First-principles data

TaRu2Rh [P4/mmm], neutral Rh-on-Ru antisite, 32-atom cell, from the pure elements | r²SCAN | formation energy: -0.6 eV
Ru3Ir [Pmmn] | MS-B86bl | density of states within about 0.2 eV of the Fermi level: 0.798 states/eV per atom
Sn6Ge7Si3 [Pm], neutral vacancy on the tin sublattice (VSn) (site 2 of 6), 32-atom host supercell | r²SCAN+SOC | theoretical gap between filled and empty levels: 0.000 eV
Sc4InGa3N8 [P3m1], neutral vacancy on the scandium sublattice (VSc) (site 4 of 4), 48-atom host supercell | r²SCAN | mean outward shift of the defect site's first shell of neighbours: 0.179 Å | largest shift of a host atom: 0.235 Å
haradaite (SrVSi2O7), sulfur at the oxygen position (S_O) (site 4 of 4), on 1 of 28 sublattice sites | r²SCAN+rVV10 | theoretical widest gap near the Fermi level: 1.992 eV | theoretical gap between filled and empty levels: 1.992 eV
platinum ditelluride [P63mc] | r²SCAN+rVV10 (remark: doubtful: it includes the strain energy of another functional's geometry) | formation energy: -0.4 eV per atom [experimental value: PtTe2 (P-3m1): formation enthalpy = -81 kJ/mol (powder, 298.15 K, calorimetry)]
Li2SiTeO6 [R3], Ta substituting for Te, 1 in 7 | DD-RSH-CAM | theoretical widest gap near the Fermi level: 5.366 eV | theoretical gap between filled and empty levels: 2.032 eV | net spin moment of the cell: 1 μB | largest spin moment on one atom: 0.219 μB
ScNi2Zn [P4/mmm], neutral vacancy on the nickel sublattice (VNi), 32-atom host supercell | LDA | density of states within about 0.4 eV of the Fermi level: 0.467 states/eV per atom
SrV3O8 [C2/m] | SevenNet-l3i5 (machine-learned potential) | bulk modulus: 52 GPa
LiC2O2 [C2/m], P substituting for C (site 2 of 2), 1 in 20 | PBEsol | net spin moment of the cell: 1 μB | largest spin moment on one atom: 0.127 μB
IrPTe [Pbca], nitrogen at the phosphorus position (NP), on 1 of 8 sublattice sites | LDA (remark: doubtful: it includes the strain energy of another functional's geometry) | substitution energy: 3.0 eV
orthorhombic perovskite CaCrO3, (001) surface, 7.8 Å thin film | r²SCAN+rVV10 (remark: not the ground state) | net magnetic moment: 0.4 μB per atom
Na2YTlBr6 [R3], neutral vacancy on the bromine sublattice (VBr) (site 1 of 2), 40-atom host supercell | PBEsol | net spin moment of the cell: 1 μB | largest spin moment on one atom: 0.135 μB
Sc5Co2Ag [Fmmm], Cd substituting for Ag, 1 in 4 | HSE06 | substitution energy: 0.1 eV
TlCrO2Cl2 [Pmm2], sheet, number of layers: 2 | HSE06 (remark: doubtful) | ionization potential: 8.1 eV
2H-indium(III) arsenide, niobium at the indium position (NbIn), on 1 of 18 sublattice sites | PBE0-1/3 (remark: doubtful) | theoretical widest gap near the Fermi level: 1.587 eV | net spin moment of the cell: 2 μB [experimental value: InAs (wurtzite, P63mc): band gap = 0.44 eV (nanostructure, 300 K, polarized photocurrent spectroscopy)]